AgGaTe2 (silver gallium telluride) (P-4m2), (112) surface plane; r2SCAN+rVV10; specific surface energy: 0.4 J/m²
GaTaFe2 (Fm-3m); r²SCAN; magnetization M: 0.0 μ_B/atom
(01-1)-oriented MoIn8Mg7F40 surface (P-1); r²SCAN; specific surface energy: 0.4 J/m²
(102)-oriented IrYNaO4 surface (Pnma); r²SCAN; specific surface energy: 1.3 J/m²
chalcopyrite AgGaSe2 (I-42d); r²SCAN; cell volume per atom: 25 A^3/atom; vs experimental value: volume = 24.42 Å³/atom (diffraction)
Y3Te2Se (C2/m); r2SCAN+rVV10; equilibrium crystal shape (ECS) elongation: 1.03; particle flatness (Wulff model): 1.01; proportion of the equilibrium particle surface occupied by the dominant facet type: 58 %; area-weighted mean surface energy from the Wulff construction: 0.687 J/m²; energy of formation for a particle 5 nanometres in size: -1.539 eV per atom
(10-11)-oriented Ir2MoTi3 surface (P-3m1); r²SCAN; specific surface energy: 3.0 J/m²
(110)-oriented OsRuHf2 surface (Fm-3m); the study of adsorption in HSE06 (starting from r2SCAN's structures); hybrid-DFT (HSE06) adsorption energy for *H: -1.346 eV
Al3Zr3C5 (P6_3/mmc); r²SCAN; modulus of elasticity in shear: 166 GPa; modulus of elasticity in tension: 392 GPa; vs experimental value: shear modulus = 157 GPa (ceramic), Young's modulus = 374 GPa (ceramic)
VNb3Se6 (P6_322); r²SCAN; modulus of elasticity in shear: 62 GPa; modulus of elasticity in tension: 149 GPa
MgCs3F5 (I4/mcm); r²SCAN; bulk modulus: 25 GPa
AlAsO3 (R-3), scheme: MBD-FI, parts: layers; HSE06+MBD-FI (on r2SCAN+D4's structures); exfoliation energy E_exf from HSE06 with the MBD-FI dispersion correction: 9.73 meV/Å^2
Na2MoO4 (sodium molybdate) (Fd-3m); G0W0 with the Bethe-Salpeter equation (from r2SCAN); theoretical optical band gap (G0W0-BSE): 4.62 eV; lowest direct exciton energy (G0W0+BSE): 4.65 eV; theoretical excitonic binding energy entering the optical bandgap: 2.86 eV; vs experimental value: optical gap = 4.57 eV (absorption edge from [F(R)hv]^2 plot, UV-Vis diffuse reflectance)
SnGe3 (P-4m2); PBEsol; modulus of elasticity in shear: 37 GPa; modulus of elasticity in tension: 92 GPa
Pb2SiS4 (lead thiosilicate) (P2_1/c); HSE06; theoretical minimum direct energy gap: 3.00 eV
Pb4Hf3TeO13 (R3m); DD-r2SCANH with spin-orbit coupling; theoretical E_gap: 3.0 eV
FeHf24Ge15 (Imm2); r²SCAN; bulk modulus: 142 GPa
AlOsSc2 (P4/mmm); r²SCAN; modulus of elasticity in shear: 72 GPa; modulus of elasticity in tension: 179 GPa
rammelsbergite (NiAs2) (Pnnm); r²SCAN; modulus of elasticity in shear: 66 GPa; modulus of elasticity in tension: 169 GPa
NbBi24As7S48 (P1); r2SCAN+rVV10; ΔH_f: -0.4 eV per atom
PrMoO4Br (C2/m), (100) surface; RPBE; adsorption energy of atomic hydrogen at the GGA-RPBE level: 0.75 eV
(110)-oriented Be3Co surface (I4/mmm); r²SCAN; specific surface energy: 2.9 J/m²
half-Heusler PbAuY; r²SCAN; cell volume per atom: 26 A^3/atom; vs experimental value: volume = 25.39 Å³/atom (diffraction)
ZnGa2SiAs4 (I-42m); r2SCAN+rVV10; bulk modulus: 77 GPa
GaZnAgS3 (I-42d); G0W0 with spin-orbit coupling; theoretical E_gap: 2.5 eV
Cs4MgBr6 (R-3c); r2SCAN+rVV10; modulus of elasticity in shear: 9 GPa; modulus of elasticity in tension: 22 GPa
Cs3PrO3 (C2/m); r2SCAN0 (remark: 4f levels left out); theoretical minimum direct energy gap: 4.28 eV
OsSbS (P21/c); r2SCAN+rVV10; theoretical E_gap: 1.4 eV; vs experimental value: band gap = 1.2 eV (powder, 300 K, handbook value)
InGeTe3 (P-31m); r²SCAN; ΔH_f: -0.3 eV per atom
Ni5Si3 (P6_3/mcm); r²SCAN; bulk modulus: 187 GPa
Cd3Zr2 (I4/mmm); r²SCAN; cell volume per atom: 21 A^3/atom
MnCs2Br5 (P4/mmm); r2SCAN+rVV10; largest atom-resolved magnetic moment: 3.77 μ_B; saturation magnetic polarisation J_s: 0.00 T; E(lowest non-FM order) − E(FM): -49 meV per magnetic atom